Calculated properties

Crystal & Space group & System & measured & Theory & Remark & Result \\
\hline
Mg2Zn2S3Se & Pm & +0.8% uniaxial strain along [010] & - & r2SCAN-L & - & theoretical lowest direct bandgap 2.644 eV \\
KInC$_{2}$O$_{6}$ & R$\bar{3}$, rhombohedral & +1.6% (0001) biaxial strain, out-of-plane dimension fixed & - & DFT-r2SCAN & - & lowest zone-center optical phonon frequency (negative if imaginary) 104.9 cm-1; average high-frequency dielectric constant 2.593; long-wavelength index of refraction (isotropic average) 1.610; n$_{e}$ − n$_{o}$ -0.230 \\
rock-salt AgCl & - & +1.6% [111] uniaxial strain & unstrained AgCl (Fm-3m): smallest direct gap 5.1 eV (roughly, at an unstated temperature, from the absorption edge) & PBEsol+D3 & - & theoretical lowest direct bandgap 2.819 eV \\
GaGeSb2 & R-3m & - & - & DFT-HSE06 & - & volume 23.7 Å^3/atom \\
NiAuAgIn & I$\bar{4}$m2, tetragonal & - & - & DFT-r2SCAN & - & crystal density 12.17 g/cm³; mean nearest-neighbour (NN) spacing 2.835 angstrom; lattice constant a 4.062 angstrom; c lattice constant 7.909 angstrom; average nearest-neighbor distance at the 12-coordinate Ni site 2.847 angstrom \\
Cu$_{3}$N & Pm$\bar{3}$m, cubic & +2.4% (110) biaxial strain, out-of-plane dimension fixed & Cu3N (cubic anti-ReO3, Pm-3m): highest zone-centre phonon 629.1 cm⁻¹ (film, FTIR reflectivity and transmissivity) & MACE-MPA-0 (machine-learned potential) & without LO-TO splitting & highest Γ-point phonon frequency 560 cm-1 \\
ZnAg$_2$GeS$_2$Te$_2$ & Fmm2 & - & - & PET-OMat-S (machine-learned potential) & - & shear modulus (VRH average) 12.94 GPa; Hill-averaged Young's modulus 35.53 GPa; Voigt-Reuss-Hill Poisson ratio ν$_{VRH}$ 0.373; aggregate compressional wave velocity V$_{P}$ 3.486 km/s; v$_{t}$ (polycrystal) 1.568 km/s; θ$_{D}$^el 176.5 K \\
HfSSe & P3m1, trigonal & pressurized to 2 GPa & - & PET-OMat-S+D3(BJ) (machine-learned potential) & without LO-TO splitting & highest Γ-point phonon frequency 332 cm-1 \\